formula; space group; case; method; result; experiment
GdH3; P63/mmc; -1% biaxial strain in the (0001) plane; r²SCAN; theoretical band-gap energy 0.0 eV; GdH3 (P-3c1): optical gap 2.55 eV (at an unstated temperature, by optical transmission, on a film)
PbRb2Cl4; C2/m; -; mTASK; hole effective mass (harmonic mean over directions) 2.129 mₑ; -
MoV2O8; Cmm2; -; HSE06; theoretical band-gap energy 2.1 eV; -
Sn2H7N3O2; P-1; -; rVV10; compression modulus 17 GPa; -
HgZnCuBS4; I-4; -; HSE06; atomic volume 18 A^3/atom; -
Sc5Sb4Se; I4/m; at the lattice parameters of Sc5As4Se; SOGGA; near-Fermi-level density of states (DOS, window half-width ≈ 0.2 eV) 0.254 states/eV per atom; -
C6H16O14; P-1; -; r²SCAN; hole effective mass (harmonic mean over directions) 1.707 mₑ; -
PdRhCoY4; P2/m; -; PBEsol; formation energy per atom -0.5 eV atom⁻¹; -